## rock-salt LaN (Fm3̄m)
r2SCAN results
volume per atom: 19 Å3/atom
experimental value: volume 18.62 Å³/atom (diffraction)

## CuMnZr₄ (I422), no spin
r2SCAN results
volume per atom: 19 Å3/atom

## Cd₂Mg₂Te₃Se (Cmm2)
r2SCAN+rVV10 results
volume per atom: 32 Å3/atom

## Ruddlesden-Popper TiSr₂O₄ (I4/mmm)
r2SCAN0 results
volume per atom: 13 Å3/atom
experimental value: volume 13.58 Å³/atom (diffraction)

## Sn₄Zr₅ (P6₃/mcm)
r2SCAN results
volume per atom: 22 Å3/atom

## BaSiP₂ (C2/c)
HSE06 results
volume per atom: 25 Å3/atom

## AlZn₂CuS₄ (I4̄2m)
r2SCAN results
volume per atom: 19 Å3/atom

## Nb₂TeSe₂ (P2₁/m)
r2SCAN results
volume per atom: 22 Å3/atom